DFT results

Zr3Pt2PdZn3 [P31m, #157], Hg atom occupying a Zn lattice site (Hg_Zn), 1 in 9 | r2SCAN | unit-cell edge length a: 7.255 Å | c: 3.459 Å | average distance from the dopant site to its 4 nearest neighbors: 2.789 Å | ΔV/V (per-atom volumes): 0.944 %
alpha-MoB2 [P6/mmm] | r2SCAN | unit-cell edge length a: 3.019 Å | c: 3.328 Å; vs experiment: a = 3.039 Å (powder, 300 K, X-ray diffraction)
Mg2Ga [P-62m, #189], Ca atom occupying a Mg lattice site (Ca_Mg) (13-fold site), 1 in 18 | r2SCAN | unit-cell edge length a: 7.764 Å | c: 3.473 Å | average distance from the dopant site to its 13 nearest neighbors: 3.228 Å | ΔV/V (per-atom volumes): 2.484 %
HgSbP [P3m1], S substituting for Sb, 1 in 9 | PBEsol | unit-cell edge length a: 3.780 Å | c: 5.477 Å | average distance from the dopant site to its 3 nearest neighbors: 2.365 Å | ΔV/V (per-atom volumes): -2.011 %
BaNiGe [P4/nmm, #129] | r2SCAN | unit-cell edge length a: 4.132 Å | c: 9.869 Å | calculated density: 5.294 g cm⁻³ | mean distance to the closest neighbouring atom: 2.691 Å | minimum distance between any two atoms: 2.353 Å
MoPt2 [C2/m, #12] | r2SCAN | unit-cell edge length a: 4.826 Å | lattice parameter b: 8.317 Å | c: 2.762 Å | calculated density: 17.76 g cm⁻³ | mean distance to the closest neighbouring atom: 2.731 Å | average bond length from Mo to its 12 closest atoms: 2.773 Å
AuAl [P-6m2, #187] | r2SCAN | unit-cell edge length a: 3.913 Å | c: 2.802 Å
W2IrCo [P4/mmm] | r2SCAN | unit-cell edge length a: 3.811 Å | c: 3.839 Å
Ta3NbV6Si6 [Amm2], Ti substituting for Ta (next to 5 Si, 2 Ta and 8 V), 1 in 6 | r2SCAN | unit-cell edge length a: 4.888 Å | lattice parameter b: 12.90 Å | c: 7.112 Å | average distance from the dopant site to its 15 nearest neighbors: 2.929 Å | ΔV/V (per-atom volumes): -0.123 %
SbSeCl [P2_1/m, #11] | rVV10 | unit-cell edge length a: 6.046 Å | lattice parameter b: 4.073 Å | c: 7.049 Å | calculated density: 4.519 g cm⁻³ | mean distance to the closest neighbouring atom: 2.815 Å | interaxial angle β in the conventional cell: 90.27 °
ScMn3Ni8 [P3m1, #156] | PBEsol | unit-cell edge length a: 4.674 Å | c: 7.602 Å
Rb2Ni3S4 [Fmmm, #69] | HSE06 | unit-cell edge length a: 5.903 Å | lattice parameter b: 9.952 Å | c: 14.06 Å; vs experiment: a = 9.926, b = 13.649, c = 5.875 Å (powder X-ray diffraction, on the paper's own axes)
LiAuC2 [P-6m2], Cd substituting for Au, 1 in 12 | r2SCAN | unit-cell edge length a: 3.746 Å | c: 5.202 Å | average distance from the dopant site to its 2 nearest neighbors: 2.096 Å | ΔV/V (per-atom volumes): -1.577 %
La4AuAg2In [R-3m, #166], Cd atom occupying an In lattice site (Cd_In), 1 in 4 | r2SCAN | unit-cell edge length a: 5.425 Å | c: 26.55 Å | average distance from the dopant site to its 14 nearest neighbors: 3.524 Å | ΔV/V (per-atom volumes): -0.158 %
Li7TaO6 [R3, #146], Ge atom occupying a Ta lattice site (Ge_Ta), 1 in 4 | r2SCAN | unit-cell edge length a: 5.507 Å | c: 14.44 Å | average distance from the dopant site to its 6 nearest neighbors: 1.928 Å | ΔV/V (per-atom volumes): -1.238 %
α-V2O5 [Pmmn] | HSE06+D3 | unit-cell edge length a: 3.539 Å | lattice parameter b: 11.39 Å | c: 4.497 Å | calculated density: 3.330 g cm⁻³ | mean distance to the closest neighbouring atom: 1.679 Å | average bond length from V to its 5 closest atoms: 1.814 Å; vs experiment: a = 11.52 Å (oP14, on the paper's own axes), density = 3.36 g/cm³ (293 K)
double perovskite Ca2NiWO6, N atom occupying an O lattice site (N_O) (site 3 of 3), 1 in 24 | HSE06 | unit-cell edge length a: 5.395 Å | lattice parameter b: 5.531 Å | c: 9.328 Å | average distance from the dopant site to its 2 nearest neighbors: 1.858 Å | ΔV/V (per-atom volumes): -0.819 %
Ga2AlN2As [Imm2, #44], Mg atom occupying an Al lattice site (Mg_Al), 1 in 5 | r2SCAN | unit-cell edge length a: 3.481 Å | lattice parameter b: 3.362 Å | c: 14.77 Å | average distance from the dopant site to its 2 nearest neighbors: 2.089 Å | ΔV/V (per-atom volumes): 0.407 %
Mg2SnSiN4 [P2221], P substituting for N (next to 2 Si), 6.25% P | HSE06 | unit-cell edge length a: 4.790 Å | lattice parameter b: 8.893 Å | c: 4.775 Å | average distance from the dopant site to its 2 nearest neighbors: 2.138 Å | ΔV/V (per-atom volumes): 4.801 %
Y5AgCu2 [I4/mcm, #140] | r2SCAN | unit-cell edge length a: 7.840 Å | c: 12.96 Å
ilmenite CdSnO3 [R-3, #148], Ca atom occupying a Cd lattice site (Ca_Cd), 1 in 8 | r2SCAN | unit-cell edge length a: 5.477 Å | c: 15.07 Å | average distance from the dopant site to its 6 nearest neighbors: 2.353 Å | ΔV/V (per-atom volumes): 0.387 %
TaIrSi [F-43m, #216], As atom occupying a Si lattice site (As_Si), 1 in 16 | r2SCAN | unit-cell edge length a: 5.921 Å | average distance from the dopant site to its 4 nearest neighbors: 2.589 Å | ΔV/V (per-atom volumes): 0.178 %
CdAl2Te4 [P-42m, #111] | r2SCAN | unit-cell edge length a: 6.003 Å | c: 6.391 Å
ScSbSeTe2, As atom occupying a Se lattice site (As_Se) in a sheet, 1 in 4 | r2SCAN | unit-cell edge length a: 4.063 Å | lattice parameter b: 7.336 Å | thickness between the outermost atoms: 6.881 Å | average distance from the dopant site to its 3 nearest neighbors: 2.765 Å | per-atom area change ΔA/A0: -1.530 %
Ta3V2Mo3 [Immm] | r2SCAN | unit-cell edge length a: 3.180 Å | lattice parameter b: 4.533 Å | c: 17.63 Å | calculated density: 12.19 g cm⁻³ | mean distance to the closest neighbouring atom: 2.650 Å | minimum distance between any two atoms: 2.546 Å
Ba2GeP2 [P21/c] | HSE06 | unit-cell edge length a: 8.606 Å | lattice parameter b: 9.567 Å | c: 7.529 Å; vs experiment: a = 8.553, b = 9.515, c = 7.481 Å (on the paper's own axes)
kesterite Cu2ZnGeS4 [I-4], Ti substituting for Zn, 1 in 4 | r2SCAN | unit-cell edge length a: 5.315 Å | c: 10.61 Å | average distance from the dopant site to its 4 nearest neighbors: 2.394 Å | ΔV/V (per-atom volumes): 1.107 %
In3P2As [Pmm2, #25], Sb atom occupying an As lattice site (Sb_As), 1 in 4 | r2SCAN | unit-cell edge length a: 4.249 Å | lattice parameter b: 12.75 Å | c: 6.000 Å | average distance from the dopant site to its 4 nearest neighbors: 2.764 Å | ΔV/V (per-atom volumes): 1.822 %
α-NbPd3, Cd atom occupying a Nb lattice site (Cd_Nb), 1 in 9 | r2SCAN | unit-cell edge length a: 3.917 Å | c: 8.000 Å | average distance from the dopant site to its 12 nearest neighbors: 2.840 Å | ΔV/V (per-atom volumes): 0.476 %
Au3Cu2Ge [P4/mmm, #123], As atom occupying a Ge lattice site (As_Ge), 1 in 4 | r2SCAN | unit-cell edge length a: 3.150 Å | c: 9.528 Å | average distance from the dopant site to its 14 nearest neighbors: 3.019 Å | ΔV/V (per-atom volumes): 0.283 %
PdAu2Sn3 [R-3c, #167] | r2SCAN | unit-cell edge length a: 7.341 Å | c: 16.85 Å
Tl2PbZrS4 [C2/c, #15] | r2SCAN | unit-cell edge length a: 15.55 Å | lattice parameter b: 8.274 Å | c: 6.828 Å; vs experiment: a = 15.455, b = 8.214, c = 6.751 Å (on the paper's own axes)